NaV3O8 (P21/m): theory against experiment

Volume: calculated: PBE+U 13.28 Å³/atom; HSE06 12.64 Å³/atom; r2SCAN 13.07 Å³/atom; r2SCAN+rVV10 12.65 Å³/atom | expt.: 14.65 Å³/atom (diffraction)